Calculated properties

Compound  Symmetry  Case  Functional  Remark  Result  measured
Sr2SbBr  I4_1/amd  -  DFT-LDA  doubtful  static dielectric constant 15  -
ZnBeTeSe  Cc  -  r2SCAN meta-GGA  -  hole mass (harmonic mean over directions) 0.305 m_e; highest zone-centre vibration of the computed cell 485.7 cm⁻¹; energy of mixing from BeZnTe2 and BeZnSe2 in the I-42d structure 20.61 meV/atom  -
Mo  Im-3m  -1.6% biaxial strain in the (110) plane  vdW-DF-cx  -  volume 15 Å³/atom  unstrained Mo (Im-3m): volume 15.58 Å³/atom (diffraction)
BaZrP2  R-3m  -  r2SCAN meta-GGA  -  volume 25 Å³/atom  -
Lu2C3N6  R-3c  on the lattice of Sc2C3N6  r²SCAN+SOC  -  theoretical smallest direct gap 4.362 eV  -
Ga3In2N3Sb2  R3m  -  HSE06 hybrid DFT  -  volume 19 Å³/atom  -
Ir3Ga2Al  P4/mmm  -0.75% biaxial strain in the (001) plane  GGA-PBEsol  without LO-TO splitting  highest zone-center phonon 381 cm-1  -
CuSrBaAs2  Cmc2_1  -  r2SCAN meta-GGA  doubtful: it relaxed to a cell whose proportions differ from the given one's by over 8%  density of states within about 0.2 eV of the Fermi level 0.593 states/eV per atom  -
ZnCs2Cl4  I4/mmm  -  PET-OMat-S (machine-learned potential)  -  volume 33 Å³/atom  -
ordered Pt5In0.5Ga0.5  C2/m  -  optB86b-vdW  doubtful: it includes the strain energy of another functional's geometry  formation energy -0.2 eV/atom  -
In2Te  R-3m  -  r2SCAN meta-GGA  -  volume 31 Å³/atom  -
MoVAl6  P4/mmm  -  r2SCAN meta-GGA  -  density 4.372 g/cm³; mean distance to the nearest neighbour 2.661 Å; lattice constant a 3.764 Å; lattice constant c 8.280 Å; mean distance from the Mo site to its 12 nearest neighbours 2.770 Å  -
Al2S3  C2/m  -2% biaxial strain in the (001) plane  HSE06+D3(BJ)  -  lowest optical phonon at the zone centre (negative if imaginary) 45.90 cm⁻¹  -
Al3W8B  P422  -  DFT-LDA  -  volume 14 Å³/atom  -
Cu4PbBaO6  C2/m  -  r2SCAN meta-GGA  -  highest zone-centre vibration of the computed cell 591.4 cm⁻¹  -
tetragonal CsO2  I4/mmm  -  r2SCAN meta-GGA  -  density of states within about 0.2 eV of the Fermi level 2.295 states/eV per atom; mean Fermi velocity 0.940 10⁵ m/s; Drude plasma energy (mean over directions) 1.769 eV; Drude plasma energy (in the basal plane) 1.352 eV; Drude plasma energy (along c) 2.393 eV; resistivity times mean free path, ρλ (mean over directions) 14.49 10⁻¹⁶ Ω m²  -
antifluorite Li2O  -  +1.5% uniaxial strain along [001]  GGA-PBEsol  -  lowest optical phonon at the zone centre (negative if imaginary) 432.7 cm⁻¹; mean electronic relative permittivity 2.949; long-wavelength refractive index (mean over directions) 1.717; birefringence (extraordinary less ordinary index) -0.002  unstrained Li2O (Fm-3m): electronic permittivity 2.68 (infrared reflectivity), refractive index 1.644 (at 589.3 nm, 293 K)
Rh2FeTa3  P4/mmm  -  HSE06 hybrid DFT  -  formation energy -0.2 eV/atom  -
MoTi2  I4/mmm  -  r2SCAN meta-GGA  -  resistivity times mean free path, ρλ (in the basal plane) 5.647 10⁻¹⁶ Ω m²; resistivity times mean free path, ρλ (along c) 9.697 10⁻¹⁶ Ω m²  -
ScAgGeS4  I-4  -  PET-OMAD-S (machine-learned potential)  -  shear modulus (Hill average) 5.45 GPa; Young's modulus (Hill average) 15.38 GPa; elastic constant C11 37.16 GPa; elastic constant C12 19.00 GPa; elastic constant C13 30.05 GPa; elastic constant C33 35.78 GPa  -
Rh2LaB2O  I4/mmm  +1.5% shear strain between [110] and [001]  GGA-PBEsol  without LO-TO splitting  highest zone-center phonon 666 cm-1  -
Ti2MoHfSi4  Pm  -  HSE06 hybrid DFT  -  theoretical band gap 0.0 eV  -
MgLiP  R-3m  -  PBEsol+D3(BJ)  -  electron effective mass 0.31 m_e  -
wurtzite BeTe  -  -1.2% biaxial strain in the (0001) plane  HSE06+BSE  -  refractive index at 589 nm with excitons 2.955  unstrained BeTe (F-43m): refractive index 2.65 (at 589 nm)
AgTi2  I4/mmm  -  HSE06 hybrid DFT  -  lowest optical phonon at the zone centre (negative if imaginary) 129.0 cm⁻¹  -
SnCu4Mg  F-43m  -1% biaxial strain in the (001) plane  r2SCAN meta-GGA  -  density 7.822 g/cm³; mean distance to the nearest neighbour 2.585 Å; shortest distance from Mg to its first shell of neighbours 2.874 Å; longest distance from Mg to its first shell of neighbours 3.014 Å; strain normal to the (001) plane 0.791 %  -
Co2Al2Si  P-3m1  -1% uniaxial strain along [0001]  MACE-MPA-0 (machine-learned potential)  -  energy relative to the unstrained cell 1.181 meV/atom; uniaxial stress, positive in tension -2.948 GPa  -
Cd2Zn3S2Te3  Cm  -  PET-MAD-S 1.6 (machine-learned potential)  -  bulk modulus 50 GPa  -
Al3P2As  Imm2  +0.8% biaxial strain in the (001) plane  r2SCAN meta-GGA  -  lowest optical phonon at the zone centre (negative if imaginary) 121.4 cm⁻¹; mean lattice thermal conductivity at 300 K 50.70 W/(m K); mean lattice thermal conductivity at 300 K with a single isotope of each element 50.70 W/(m K)  -
Mo5Lu  P4/mmm  -  GGA-PBEsol  -  volume 17 Å³/atom  -
AlCdScO4  R3m  -  HSE06 hybrid DFT  -  theoretical band gap 3.7 eV  -
NiSiP  F-43m  -  GGA-PBEsol  -  lowest optical phonon at the zone centre (negative if imaginary) 231.6 cm⁻¹  -